{"formula": "YGa2", "sg": "P6/mmm", "case": "+1.5% uniaxial strain along [0001]", "xc": "LAK", "DOS near E_F (about ±0.2 eV) [states/eV per atom]": 0.362, "average v_F [10⁵ m/s]": 6.980, "energy relative to the unstrained structure [meV/atom]": 0.679, "uniaxial stress σ (positive in tension) [GPa]": 1.165}
{"formula": "Laves phase KBi2", "xc": "LAK", "ΔE_f [eV/atom]": -0.26}
{"formula": "trigonal MgZnSSe", "sg": "P3m1, No. 156", "xc": "DFT (PBEsol)", "remark": "without LO-TO splitting", "highest Γ-point phonon frequency [1/cm]": 350}
{"formula": "InSc3O6", "sg": "R3", "case": "-2% biaxial strain in the (0001) plane", "xc": "DFT (PBE)", "energy relative to the unstrained structure [meV/atom]": 10.85, "average in-plane normal stress (+ tensile, − compressive) [GPa]": -6.931}
{"formula": "monoclinic ZrTiC2", "sg": "C2/m, No. 12", "xc": "DFT-LDA", "DOS near E_F (about ±0.2 eV) [states/eV per atom]": 0.150}
{"formula": "rhombohedral Li2NbBiO6", "sg": "R3, No. 146", "xc": "DFT (PBEsol)", "hole effective mass m_h* harmonically averaged over directions [mₑ]": 2.101}
{"formula": "SiS2-type BeCl2", "case": "-2% equibiaxial strain in (100)", "xc": "rVV10", "min. optical phonon freq. at Γ (imag. as negative) [1/cm]": 76.01}
{"formula": "Al9PtNi2", "sg": "P4/mmm", "xc": "DFT (PBEsol)", "ΔE_f [eV/atom]": -0.30}
{"formula": "tetragonal ZrSe2", "sg": "I-42d, No. 122", "xc": "DFT (PBE)", "min. optical phonon freq. at Γ (imag. as negative) [1/cm]": 42.08}
{"formula": "KNa2LiO2", "sg": "I4mm", "xc": "PBEsol+D4", "remark": "without LO-TO splitting", "highest Γ-point phonon frequency [1/cm]": 863}
{"formula": "4H-ZnS", "case": "+0.5% equibiaxial strain in (0001)", "xc": "DFT-LDA", "a-axis length [Å]": 3.766, "c [Å]": 12.23, "crystal density [g/cm³]": 4.306, "average nearest-neighbor distance [Å]": 2.300, "minimum first-shell coordination distance d_min of Zn [Å]": 2.297, "first-shell Zn bond distance (max.) [Å]": 2.304, "measured": "unstrained ZnS (4H, P63mc): a = 3.814, c = 12.46 Å; unstrained ZnS (phase not stated): density 4.1 g/cm³ (Ag-activated, small amount)"}
{"formula": "rhombohedral CdZnO2", "sg": "R3m, No. 160", "case": "+0.5% equibiaxial strain in (11-20)", "xc": "DFT (PBE)", "a-axis length [Å]": 3.436, "c [Å]": 17.31, "crystal density [g/cm³]": 5.936, "average nearest-neighbor distance [Å]": 2.052, "minimum first-shell coordination distance d_min of Cd [Å]": 2.195, "first-shell Cd bond distance (max.) [Å]": 2.232}
{"formula": "trigonal TlAlPAs", "sg": "P3m1, No. 156", "xc": "DFT (PBEsol)", "V/N [A^3/atom]": 24.8}
{"formula": "tetragonal LaAuAl3", "sg": "I4mm, No. 107", "xc": "MACE-MPA-0 (machine-learned potential)", "V/N [A^3/atom]": 21.0}
{"formula": "BaHg3", "sg": "Pm-3m", "xc": "DFT (r2SCAN)", "V/N [A^3/atom]": 31.2}
{"formula": "B1 KF", "xc": "DFT (PBE)", "V/N [A^3/atom]": 19.9, "measured": "volume 19.11 Å³/atom (diffraction)"}
{"formula": "monoclinic MgZn2O3", "sg": "Cm, No. 8", "xc": "DFT-LDA", "hole effective mass m_h* harmonically averaged over directions [mₑ]": 0.677}
{"formula": "tetragonal CdGeP2", "sg": "I-42d, No. 122", "case": "in the unit cell of ZnGeP2", "xc": "DFT (PBE)", "average nearest-neighbor distance [Å]": 2.325, "⟨d_NN⟩ (Cd site, 4-fold coordination) [Å]": 2.466}
{"formula": "hexagonal Ti3Ni12Ga", "sg": "P-6m2, No. 187", "xc": "DFT (PBE)", "highest spin moment of any atom [Bohr magnetons]": 0.000}
{"formula": "cubic SrNbO3", "case": "(110)-plane biaxial strain: -2.25%, cell clamped out of plane", "xc": "DFT (PBEsol)", "average nearest-neighbor distance [Å]": 2.136, "minimum first-shell coordination distance d_min of O [Å]": 1.964, "first-shell O bond distance (max.) [Å]": 1.987}
{"formula": "chalcopyrite MgSnAs2", "sg": "I-42d, No. 122", "xc": "r2SCAN+D3(BJ)", "elastic Debye temperature θ_D [K]": 262.3}
{"formula": "AlHO2", "case": "isolated sheet", "xc": "PW91", "remark": "doubtful", "E_vac − E_CBM [eV]": 2.27}
{"formula": "trigonal Al4Te2SeS", "sg": "P3m1, No. 156", "case": "+3% equibiaxial strain in (0001)", "xc": "PBE+D3(BJ)", "V/N [A^3/atom]": 27.7}
{"formula": "monoclinic Sc2GaAlS5O", "sg": "Cm, No. 8", "xc": "DFT (PBEsol)", "m_e* [mₑ]": 0.46}
{"formula": "V2AlC MAX phase", "xc": "DFT (PBEsol)", "V/N [A^3/atom]": 11.7}
{"formula": "orthorhombic Pb2HfTiO6", "sg": "Pmm2, No. 25", "xc": "DFT (PBE)", "remark": "doubtful", "m_e* [mₑ]": 1.18}
{"formula": "tetragonal HfZr4O10", "sg": "I4/mmm, No. 139", "xc": "DFT (PBEsol)", "a-axis length [Å]": 3.576, "c [Å]": 25.29, "crystal density [g/cm³]": 7.222, "average nearest-neighbor distance [Å]": 2.188, "minimum first-shell coordination distance d_min of O [Å]": 2.181, "first-shell O bond distance (max.) [Å]": 2.194}
{"formula": "Cs2Cr2Al2O7", "sg": "Imm2", "xc": "DFT (r2SCAN)", "net spin moment [μB/atom]": 0.31}
{"formula": "trigonal GaAlB2N4", "sg": "P3m1, No. 156", "case": "+0.75% equibiaxial strain in (0001)", "xc": "DFT (PBEsol)", "V/N [A^3/atom]": 8.5}
{"formula": "Na2Au4CdS4", "sg": "Ibam", "xc": "PET-MAD-S 1.6 (machine-learned potential)", "remark": "without LO-TO splitting", "highest Γ-point phonon frequency [1/cm]": 359}
{"formula": "B2 BeCo", "xc": "DFT (PBEsol)", "DOS near E_F (about ±0.2 eV) [states/eV per atom]": 0.931, "average v_F [10⁵ m/s]": 3.534, "degree of spin polarisation around E_F [%]": -51.71, "highest spin moment of any atom [Bohr magnetons]": 0.393}
{"formula": "fluorite-type SrCl2", "sg": "Fm-3m, No. 225", "case": "input cell of Pbcn symmetry", "xc": "SevenNet-l3i5 (machine-learned potential)", "ΔE_f [eV/atom]": -2.53, "measured": "formation enthalpy -828 kJ/mol (standard enthalpy, from Born-Haber cycle data)"}